First-principles data

Within GGA-PBEsol, O substituting for N in CsC2N2I3 (space group Pmmn) (1 in 8) is found to have a computed widest gap near the Fermi level of 1.829 eV and a computed gap between filled and empty levels of 0.464 eV.
Within HSE, a neutral O vacancy (V(O)) (site 9 of 10) in K₂Cr₃O₁₀ (space group P2₁/c, monoclinic) (cell size N_atoms = 60) is found to have a computed widest gap near the Fermi level of 3.417 eV and a computed gap between filled and empty levels of 3.417 eV.
CsCaBr₃ (space group Cmcm, orthorhombic) was studied in HSE, where its computed widest gap near the Fermi level equals 5.561 eV and its computed gap between filled and empty levels equals 5.561 eV.
A Zn-for-Co substitution (Zn(Co)) in a sheet of CoAlCl₆ (substituted fraction x = 1/4) was studied in HSE (remark: doubtful: the result may owe much to the strain of another method's geometry), where its computed widest gap near the Fermi level equals 2.658 eV and its computed gap between filled and empty levels equals 0.174 eV.
Within HSE, chalcopyrite CuGaSe₂ is found to have a computed widest gap near the Fermi level of 1.365 eV and a computed gap between filled and empty levels of 1.365 eV. Experiment gives it a band gap of 1.7 eV (chalcopyrite).
Within GGA-PBEsol, Cd₅ZnSe₃Te₃ (space group P3m1, trigonal) is found to have a computed widest gap near the Fermi level of 0.204 eV and a computed gap between filled and empty levels of 0.204 eV.
Within DD-RSH-CAM, Zn substituting for Cd in BeCd4Te5 (space group I-4) (1 in 12) is found to have a computed widest gap near the Fermi level of 2.246 eV and a computed gap between filled and empty levels of 2.246 eV.
A S-for-O substitution (S(O)) (site 4 of 4) in barytocalcite BaCaC₂O₆ (substituted fraction x = 1/24) was studied in GW (G0W0 from r2SCAN), where its computed widest gap near the Fermi level equals 7.184 eV and its computed gap between filled and empty levels equals 7.184 eV.
A Mg-for-Zn substitution (Mg(Zn)) (next to 3 Se and 1 Te) in Cd₃Zn₂Se₃Te₂ (space group P1, triclinic) (substituted fraction x = 1/6) was studied in r²SCAN, where its computed widest gap near the Fermi level equals 0.985 eV and its computed gap between filled and empty levels equals 0.985 eV.
A Pd-for-Ge substitution (Pd(Ge)) in trigonal GeSb₄Te₇ (substituted fraction x = 1/4) was studied in mTASK, where its computed widest gap near the Fermi level equals 0.415 eV and its computed gap between filled and empty levels equals 0.000 eV. Experimentally, GeSb4Te7 (amorphous) has an optical gap of 0.5 eV (film, optical transmission).
Within HSE, Mg substituting for Sr in scheelite-type SrMoO4 (space group I41/a) (1 in 4) is found to have a computed widest gap near the Fermi level of 5.293 eV and a computed gap between filled and empty levels of 5.293 eV.
A Ge-for-Si substitution (Ge(Si)) in Ba₃SiO₅ (space group I4/mcm, tetragonal) (substituted fraction x = 1/8) was studied in RS-DDH, where its computed widest gap near the Fermi level equals 5.961 eV and its computed gap between filled and empty levels equals 5.961 eV.
A neutral Pb vacancy in HPbSeBr (space group C2/m) (24-atom cell) was studied in DD-r2SCANH, where its computed widest gap near the Fermi level equals 3.026 eV and its computed gap between filled and empty levels equals 3.026 eV.
Within r2SCAN+rVV10, GeSb₄S₇ (space group P3̄m1, trigonal) is found to have a computed widest gap near the Fermi level of 0.558 eV and a computed gap between filled and empty levels of 0.558 eV.
Within HSE06+SOC, a Sn-for-Cd substitution (Sn(Cd)) in wurtzite CdTe (substituted fraction x = 1/18) is found to have a computed widest gap near the Fermi level of 1.032 eV and a computed gap between filled and empty levels of 1.032 eV. Experimentally, CdTe (P63mc) has a band gap of 1.47 eV (film, UV-Vis absorption).
Within HSE03, a neutral S antisite on the Ge site (S(Ge)) in PtGeS₂Se (space group C2/m, monoclinic) (cell size N_atoms = 30) is found to have a computed widest gap near the Fermi level of 0.850 eV and a computed gap between filled and empty levels of 0.850 eV.